DFT results

| compound | space group | measured | theory | average volume per atom [Å^3/atom] |
|---|---|---|---|---|
| SiC | #156 | SiC (24-layer polytype, R3m): volume 10.37 Å³/atom (diffraction) | PET-OMAD-S (machine-learned potential) | 10.7 |